DFT results

1. Ir₆Dy₅Sb₆ (space group No. 229): DFT-PBE average volume per atom 21 Å3/atom
2. KAsTe3 (space group P1): DFT (r2SCAN) formation enthalpy -0.4 eV atom⁻¹
3. Pt₃Rb₂Te₄ (space group No. 69): r2SCAN+rVV10 calculated band gap 0.9 eV
4. TiI₂F₂ (space group No. 146): hybrid DFT (HSE06) calculated smallest direct gap 2.03 eV
5. Sn₂AgGd (space group No. 123): DFT (r2SCAN) mass per unit volume 8.79 g/cm³, signed distance to the hull of all other phases (positive above) 50 meV per atom, cohesive energy 3.78 eV atom⁻¹, D(EF) 0.39 per eV per atom
6. CdMgB₂O₅ (space group No. 1): DFT (r2SCAN) average volume per atom 10 Å3/atom
7. vacancy-ordered double perovskite PtK₂Br₆ (space group No. 225): DFT-PBE average volume per atom 33 Å3/atom; vs experimental value: volume = 30.80 Å³/atom (diffraction)
8. Ni₁₆Zr₃Y₅As₁₂ (space group No. 189): DFT (r2SCAN) net spin moment 0.0 Bohr magnetons per atom
9. V₄B₅C (space group No. 63): DFT-PBE formation enthalpy -0.7 eV atom⁻¹
10. HfRb₂CsF₇ (space group No. 127), compare: mixture: PBE against the same mixture PBE decomposition energy Ed (compound minus competing-phase mixture) 12 meV per atom
11. PdHf₆Sb (space group No. 200): DFT (r2SCAN) net spin moment 0.0 Bohr magnetons per atom
12. Na₂CsBP₂ (space group No. 139): an optimally tuned hybrid with spin-orbit coupling calculated band gap 3.3 eV
13. RhFeSr₂O₆ (space group No. 187): DFT (r2SCAN) average volume per atom 12 Å3/atom
14. Y₄AsP₂ (space group No. 15): DFT (r2SCAN) formation enthalpy -1.6 eV atom⁻¹
15. tolovkite (IrSbS), start: r²SCAN: G₀W₀@r2SCAN lowest direct QP gap from one-shot GW starting from r2SCAN 2.14 eV, minimum direct gap minus fundamental gap from G0W0 on top of r2SCAN 0.21 eV
16. AuLuO₂ (space group No. 166): hybrid DFT (HSE06) net spin moment 0.0 Bohr magnetons per atom
17. Cu₃KO₂ (space group No. 164): hybrid DFT (HSE06) calculated smallest direct gap 2.85 eV
18. CoO₂H (space group No. 31): DFT (r2SCAN) formation enthalpy -1.2 eV atom⁻¹
19. CuLuCl₄ (space group No. 88): r2SCAN+rVV10 net spin moment 0.0 Bohr magnetons per atom
20. FeRbTe₂ (space group No. 12): r2SCAN+rVV10 site magnetic moment (max.) 3.31 μB, net magnetization 0.00 T, energy gain of the FM state over the most stable alternative spin configuration -357 meV per magnetic atom
21. VScO₃ (space group No. 9): hybrid DFT (HSE06) spin-alignment-induced bandgap narrowing in HSE06 0.42 eV, HSE06 band gap Eg for ferromagnetic ordering 2.42 eV
22. FeOHCl (space group No. 12): r2SCAN+rVV10 net spin moment 0.0 Bohr magnetons per atom
23. TiAg₂Cl₆ (space group No. 148): hybrid DFT (HSE06) calculated band gap 2.7 eV
24. Ag₂ICl (space group No. 155): hybrid DFT (HSE06) calculated smallest direct gap 2.77 eV